Calculated properties

Q: What does r²SCAN+D3(BJ) give for CsRbNaAs (P6_3mc, No. 186) (remark: doubtful: it includes the strain energy of another functional's geometry)?
A: The enthalpy of formation is -0.5 eV per atom.

Task: estimate the PBEsol result for a BaNiCu2(11-20) slab (R3m, No. 160) (4.2 Å slab).
Answer: specific surface energy 1.1 J/m2

Q: What does LDA give for Ge-site Si in Ti4AlGeC2 (P-6m2, No. 187) (sublattice concentration 1/4) (remark: doubtful: it includes the strain energy of another functional's geometry)?
A: The energy of substitution is 0.1 eV.

Q: What does PBEsol give for Sc5Ag4Al (P4/mmm, No. 123)?
A: The electronic DOS in a window of about ±0.2 eV centered on the Fermi energy is 0.765 states/eV per atom, the isotropic shear modulus μ (Hill approximation) is 36.98 GPa, the Young's modulus E in the Hill approximation is 97.55 GPa, the single-crystal elastic constant C11 is 117.0 GPa, the single-crystal elastic constant C12 is 75.51 GPa and the single-crystal elastic constant C13 is 76.74 GPa.

Task: estimate the HSE06 result for the (101) surface of Tl2SeI4 (I4/mmm) (17.6 Å film).
Answer: calculated VBM–CBM gap 2.2 eV

Task: estimate the WC result for a SrLaAgSe3(1 0 0) slab (P2_1/m, No. 11) (7.6 Å slab).
Answer: ionization potential (IP) 4.6 eV

Q: What does HSE06 give for SrSn2Se3 (C2/m, No. 12)?
A: The calculated max. energy gap near E_F is 0.976 eV and the calculated HOMO-LUMO energy gap ΔE_HL is 0.976 eV.

Q: What does PBEsol give for CoNi11Zn4C2 (Fmmm)?
A: The electronic DOS in a window of about ±0.4 eV centered on the Fermi energy is 0.689 states/eV per atom, the spin polarization near the Fermi level is -22.05 %, the maximum site-projected spin moment is 1.204 Bohr magnetons and the energy relative to the composition-weighted average of Ni6Zn2C and Co6Zn2C in their P4/mmm forms is 18.03 meV/atom.

Q: What does HISS give for the (010) surface of WMoGeSi3 (Cmcm) (11.9 Å film) (remark: doubtful: it includes the strain energy of another functional's geometry)?
A: The specific surface energy is 2.6 J/m2.

Q: What does HSE06 give for S-site Te in GeS2 (I-42d, No. 122) (dopant: Te, 5%)?
A: The unit cell dimension a is 5.790 Å, the lattice parameter c is 9.073 Å, the average distance from the dopant site to its 2 nearest neighbors is 2.544 Å and the per-atom volume change ΔV/V_0 is 2.696 %.

Task: estimate the HSE06 result for ScPt2Zn (P6_3/mmc, No. 194).
Answer: electronic DOS in a window of about ±0.2 eV centered on the Fermi energy 0.338 states/eV per atom

Task: estimate the r²SCAN result for Rh-site Co in NbRhSi (Pnma, No. 62) (sublattice concentration 1/8).
Answer: electronic DOS in a window of about ±0.4 eV centered on the Fermi energy 0.389 states/eV per atom

Task: estimate the DD-RSH-CAM result for neutral interstitial H in BaCu2GeS4 (P3_121, No. 152) (supercell size: 24 atoms).
Answer: calculated max. energy gap near E_F 1.498 eV, total spin moment per cell 1 Bohr magnetons and maximum site-projected spin moment 0.276 Bohr magnetons
In experiments on undoped BaCu2GeS4 (P3121), the band gap is 2.47 eV (powder).

Task: estimate the PBEsol result for Sr2Pd3Ge (R-3m, No. 166).
Answer: electronic DOS in a window of about ±0.4 eV centered on the Fermi energy 0.429 states/eV per atom

Task: estimate the PBEsol result for Cr substituting for Sn in Ag2ZnSnS4 (I-42m) (1 in 4).
Answer: total spin moment per cell 1.928 Bohr magnetons and maximum site-projected spin moment 1.918 Bohr magnetons

Task: estimate the TM result for a neutral Sr interstitial in Sr4Bi2Sb (I-42d, No. 122) (supercell size: 28 atoms).
Answer: electronic DOS in a window of about ±0.4 eV centered on the Fermi energy 0.543 states/eV per atom

Task: estimate the r²SCAN result for Pb-site Au (next to 5 Se and 1 Te) in Pb5Se2Te3 (Fmmm, No. 69) (sublattice concentration 1/15).
Answer: unit cell dimension a 6.447 Å, lattice parameter b 6.402 Å, lattice parameter c 31.65 Å, average distance from the dopant site to its 6 nearest neighbors 3.088 Å and per-atom volume change ΔV/V_0 -0.467 %

Q: What does GW (G0W0@r²SCAN) give for Ti-site Ru in β-Al2TiO5 (Cmcm, No. 63) (dopant: Ru, 16.7%)?
A: The calculated max. energy gap near E_F is 2.222 eV and the calculated HOMO-LUMO energy gap ΔE_HL is 2.222 eV.

Q: What does HISS give for the (001) surface of Ca4LaSe5 (I4/mmm) (14.8 Å film)?
A: The calculated VBM–CBM gap is 0.0 eV.

Q: What does r²SCAN+SOC give for a neutral N monovacancy in HfZrSnN (P-6m2, No. 187) (supercell size: 32 atoms)?
A: The electronic DOS in a window of about ±0.4 eV centered on the Fermi energy is 0.433 states/eV per atom.

Task: estimate the r²SCAN+D3(BJ) result for a freestanding sheet of Mo5Se8Te2 (Cm, No. 8) (layer number N = 1).
Answer: EA 3.9 eV

Task: estimate the r²SCAN result for a neutral Mg-on-In antisite in Mg3Rh2PdIn3 (P-62m) (27-atom cell, from the pure elements).
Answer: formation energy E_f 0.1 eV

Task: estimate the r²SCAN result for Hg3Zn2SeTe4 (Imm2, No. 44).
Answer: enthalpy of formation -0.4 eV per atom

Q: What does r²SCAN+rVV10 give for CsIBrF (I4/mmm)?
A: The enthalpy of formation is -1.7 eV per atom.

Task: estimate the PET-MAD-S 1.6 (machine-learned potential) result for a Rh2Sn3(11-20) slab (P6_3/mmc, No. 194) (6.3 Å slab).
Answer: specific surface energy 1.2 J/m2

Q: What does PBEsol give for a wolframite-type GaNbO4(0 0 1) slab (7.4 Å slab)?
A: The specific surface energy is 1.4 J/m2.

Task: estimate the HSE06 result for an α-cristobalite BeF2(0 0 1) slab (9.9 Å slab).
Answer: EA 2.1 eV

Q: What does r²SCAN give for a neutral Cs vacancy in Cs2ZrCl4Br2 (C2/m) (36-atom cell)?
A: The total spin moment per cell is 1 Bohr magnetons and the maximum site-projected spin moment is 0.091 Bohr magnetons.

Task: estimate the HSE06+D3 result for a freestanding sheet of RhTeBr (C2/m, No. 12) (2L).
Answer: ionization potential (IP) 5.9 eV

Task: estimate the HSE06 result for Ge-site Re in half-Heusler TiPtGe (F-43m, No. 216) (sublattice concentration 1/8) (remark: doubtful: it includes the strain energy of another functional's geometry).
Answer: energy of substitution 5.3 eV

Task: estimate the LDA result for a neutral Mg monovacancy in MgY2O4 (Imma, No. 74) (supercell size: 28 atoms).
Answer: total spin moment per cell 2 Bohr magnetons and maximum site-projected spin moment 0.462 Bohr magnetons

Q: What does r²SCAN give for Cu2GeS2Te (Imm2, No. 44)?
A: The unit cell dimension a is 3.937 Å, the lattice parameter b is 11.47 Å, the lattice parameter c is 5.545 Å, the crystal density is 5.193 g cm⁻³, the mean nearest-neighbor separation is 2.323 Å and the minimum nearest-neighbour distance is 2.246 Å.